Simulation summary

Task: estimate the HISS result for TaTiSi$_{2}$As$_{2}$ in P4mm, No. 99.
Answer: volume 15.5 A^3/atom

Q: What does MACE-MPA-0+D3(BJ) (machine-learned potential) give for Na$_{2}$TlBiI$_{4}$Br$_{2}$ in P1, No. 1?
A: The volume is 38.4 A^3/atom.

Task: estimate the HISS result for HfTa$_{2}$ in P6/mmm, No. 191.
Answer: volume 20.0 A^3/atom

Q: What does PET-OMAD-S (machine-learned potential) give for Ga$_{3}$Sb$_{2}$N in Cmc2$_{1}$, No. 36?
A: The volume is 21.0 A^3/atom.

Q: What does HSEsol give for PtAu2Zn in I-4m2?
A: The volume is 15.6 A^3/atom.

Q: What does DFT-LDA give for Cd$_{2}$SSe in I4$_{1}$/amd, No. 141?
A: The volume is 20.2 A^3/atom.

Task: estimate the r²SCAN result for Zr$_{2}$N$_{2}$Se in P6$_{3}$/mmc, No. 194 (ε$_{biax}$ = +0.5% in the (0001) plane).
Answer: volume 15.4 A^3/atom

Experiment gives CuSeO3 (P21/c) at ambient pressure a volume of 13.36 Å³/atom (diffraction).
Task: estimate the r²SCAN+D3(BJ) result for CuSeO$_{3}$ in P$\bar{1}$, No. 2 (at 4 GPa) (remark: not the ground state).
Answer: volume 12.3 A^3/atom

When PbTe (Fm-3m) is measured, the volume is 33.90 Å³/atom (diffraction).
Task: estimate the LAK result for PbTe in P6$_{3}$/mmc, No. 194.
Answer: volume 38.0 A^3/atom

Q: What does r²SCAN+D3(BJ) give for Pt$_{2}$Pd$_{2}$Te$_{6}$SeS in Cm, No. 8?
A: The volume is 23.0 A^3/atom.

Q: What does BEEF-vdW give for FeTl$_{3}$ in P4$_{2}$/mnm, No. 136?
A: The volume is 26.8 A^3/atom.

Task: estimate the r²SCAN result for LiGeNO in Pmmn.
Answer: volume 8.7 A^3/atom

Q: What does MS-B86bl give for Hf$_{2}$S in P6$_{3}$/mmc, No. 194 (ε$_{biax}$ = +0.75% in the (0001) plane)?
A: The volume is 19.4 A^3/atom.

Q: What does SevenNet-l3i5 (machine-learned potential) give for Zn$_{5}$Cu$_{4}$ in I4/mmm, No. 139 (at 16 GPa)?
A: The volume is 11.9 A^3/atom.

Task: estimate the r²SCAN+SOC result for InGa$_{2}$B$_{2}$Sb$_{5}$ in R3m, No. 160.
Answer: volume 25.6 A^3/atom

Q: What does r²SCAN+D4 give for Rb$_{2}$Ra$_{2}$SO$_{2}$ in C2/m, No. 12?
A: The volume is 32.1 A^3/atom.

Task: estimate the r²SCAN+SOC result for Zr$_{2}$TiAg in P4$_{2}$/mmc, No. 131.
Answer: volume 19.9 A^3/atom

Task: estimate the HSE result for Cu$_{5}$Sn in C2/m, No. 12.
Answer: volume 13.6 A^3/atom

Task: estimate the GGA-PBEsol result for Pt$_{10}$InGa in C2/m, No. 12.
Answer: volume 15.2 A^3/atom

Task: estimate the PET-OMat-S (machine-learned potential) result for TlCuHfSe$_{3}$ in Cmcm, No. 63.
Answer: volume 24.3 A^3/atom

Task: estimate the r²SCAN result for ScInW$_{2}$O$_{8}$ in P$\bar{3}$m1, No. 164 (at 6 GPa).
Answer: volume 16.0 A^3/atom

Q: What does r²SCAN+D3(BJ) give for Mg$_{2}$ZrO$_{4}$ in Pbam, No. 55?
A: The volume is 11.3 A^3/atom.

Q: What does r²SCAN give for InGa5Bi6 in P3m1 (-2% biaxial strain in the (0001) plane)?
A: The volume is 32.3 A^3/atom.

Task: estimate the r²SCAN+SOC result for LaScGa2 in P4/mmm (-1% uniaxial strain along [001]).
Answer: volume 22.4 A^3/atom